Calculated properties

fluorite uranium dioxide was studied in r²SCAN+D3, where its volume equals 13.5 A^3/atom. In experiments on it, the volume is 13.63 Å³/atom (diffraction).
tetragonal Fe₂Ge₃ in P4̄c2 was studied in HSEsol, where its volume equals 14.1 A^3/atom.
Within PBEsol, at 300 K with vibrations, on the crystal relaxed again in that, α-chromia is found to have a volume of 9.4 A^3/atom. When it is measured, the volume is 9.64 Å³/atom (diffraction).
Within revPBE+D3, rock-salt ytterbium monoselenide is found to have a volume of 23.5 A^3/atom. As measured, YbSe (Fm-3m) has a volume of 22.67 Å³/atom (diffraction).
Within SCAN, Fe2P-type Pt₂Ge in P6̄2m is found to have a volume of 15.1 A^3/atom.
rhombohedral RbClO₃ (rubidium chlorate) in R3m was studied in revPBE+D3, where its volume equals 18.8 A^3/atom. In the lab, it shows a volume of 17.51 Å³/atom (diffraction).
Within GGA-PBE, Au2HfAl in Fm-3m is found to have a volume of 18.2 A^3/atom.
Re2C in P63/mmc was studied in r2SCAN meta-GGA, where its volume equals 11.5 A^3/atom.
Within DFT-LDA, B2 YMg in Pm-3m is found to have a volume of 25.4 A^3/atom. In the lab, YMg (Pm-3m) shows a volume of 27.37 Å³/atom (diffraction).
ε-iron monosilicide in P2₁3 was studied in vdW-DF-cx, where its volume equals 10.8 A^3/atom.
Within MS2, orthorhombic LuPrSe₃ in Cmcm is found to have a volume of 25.9 A^3/atom. In the lab, it shows a volume of 25.67 Å³/atom (193 K, diffraction).
monoclinic CePO₄ (cerium phosphate) in P2₁/c was studied in rVV10, where its volume equals 12.9 A^3/atom. Experiment gives it a volume of 12.48 Å³/atom (diffraction).
Within OFR2, Nb in Im-3m is found to have a volume of 17.9 A^3/atom. Experiment gives it a volume of 18.07 Å³/atom (diffraction).
Within revPBE, SrSn2Se4 in Fdd2 (remark: it relaxed far from the starting structure) is found to have a volume of 34.0 A^3/atom. When it is measured, the volume is 28.99 Å³/atom (293 K, diffraction).
FeB-type hafnium monosilicide in Pnma was studied in r2SCAN meta-GGA, where its volume equals 16.9 A^3/atom. In the lab, it shows a volume of 16.97 Å³/atom (diffraction).
Heusler GaTiNi₂ in Fm3̄m was studied in r²SCAN-L, where its volume equals 12.6 A^3/atom. In the lab, it shows a volume of 12.71 Å³/atom (diffraction).
HfAu3 in Pmmn was studied in DFT-LDA, where its volume equals 17.1 A^3/atom.
Within LAK, hexagonal AuYGe in P6₃mc is found to have a volume of 21.8 A^3/atom. As measured, AuYGe (P63mc) has a volume of 20.52 Å³/atom (diffraction).
B2 rhodium aluminide was studied in GGA-PBEsol, where its volume equals 13.1 A^3/atom.
Within GGA-PBE, cubic AuEr in Pm3̄m is found to have a volume of 22.7 A^3/atom. In the lab, it shows a volume of 21.94 Å³/atom (diffraction).
α-bismuth niobate was studied in HSE06 hybrid DFT, where its volume equals 14.0 A^3/atom. Experiment gives it a volume of 13.83 Å³/atom (diffraction).
Within DFT-LDA, γ-copper(I) bromide in F4̄3m is found to have a volume of 20.8 A^3/atom. Experiment gives it a volume of 23.09 Å³/atom (diffraction).
Within r²SCANh, alpha-cadmium sulfate in Pmn2₁ is found to have a volume of 12.2 A^3/atom. In experiments on it, the volume is 12.12 Å³/atom (diffraction).
Within GGA-PBE, orthorhombic ZnHoCsTe₃ in Cmcm is found to have a volume of 37.4 A^3/atom. In experiments on it, the volume is 35.31 Å³/atom (153 K, diffraction).
Within optB86b-vdW, orthorhombic SnZrS₃ in Pnma is found to have a volume of 23.7 A^3/atom. When it is measured, the volume is 23.63 Å³/atom (295 K, diffraction).
hexagonal Mo₃Ni₂O₈ in P6₃mc was studied in RPBE, where its volume equals 11.4 A^3/atom.
Within rVV10, rock-salt CoO in Fm-3m is found to have a volume of 9.4 A^3/atom. Experimentally, CoO (Fm-3m) has a volume of 9.65 Å³/atom (diffraction).
wurtzite cadmium sulfide in P6₃mc was studied in vdW-DF2, where its volume equals 27.9 A^3/atom. When it is measured, the volume is 25.12 Å³/atom (diffraction).
Within HSE06+D3, Eu in Im-3m is found to have a volume of 44.6 A^3/atom.
sillenite TiBi₁₂O₂₀ was studied in AM05, where its volume equals 16.1 A^3/atom. Experimentally, it has a volume of 16.09 Å³/atom (293 K, diffraction).
CaC2 in I4/mmm was studied in optB86b-vdW, where its volume equals 15.6 A^3/atom. Measurements on CaC2 (P-1) find a volume of 16.32 Å³/atom (diffraction).
PbFCl-type barium fluorochloride was studied in rVV10, where its volume equals 23.4 A^3/atom. Experimentally, it has a volume of 23.56 Å³/atom (diffraction).